cubic spinel copper chromite by LDA → density of states N(E) averaged over approximately EF ± 0.4 eV 0.604 states/eV per atom, spin polarization near EF 94.24 %, maximum spin magnetic moment on a single atom 2.514 μB [experiment: CuCr2O4 (Fddd): ordered moment 2.61 μB (for Cr, 2 K, neutron powder diffraction)]
Ga4SeS3Te2 (Cm) by GGA-PBEsol → speed of sound (shear waves, polycrystal) 2.042 km/s, Debye temperature derived from elastic moduli 227.3 K